DFT results

With r2SCAN+rVV10, we obtain for tetragonal Bi2OSe2 (P4/nmm) a calculated bandgap energy of 0.96 eV.

Calculations on chalcopyrite copper gallium ditelluride with HSE06 yield a calculated bandgap energy of 1.39 eV. In the lab, it shows a band gap of 1.24 eV (at about 300 K).

Calculations on rhombohedral CaNNaOSn (R3m) with HSE06 yield a calculated bandgap energy of 2.52 eV.

With HSE06, we obtain for monoclinic As3Os2Se (C2/m) a calculated bandgap energy of 0.75 eV.

Calculations on rhombohedral N4O3Sc7 (R3) with r2SCAN yield a calculated bandgap energy of 0.00 eV.

Calculations on tetragonal BiLiSr4Te3 (P4/nmm) with HSE06 yield a calculated bandgap energy of 0.82 eV.

Calculations on trigonal As4ClCs3O12Ta2 (P-3) with r2SCAN yield a calculated bandgap energy of 3.45 eV.

With DD-r2SCANH with spin-orbit coupling, we obtain for perovskite barium hafnium sulfide a calculated bandgap energy of 2.15 eV.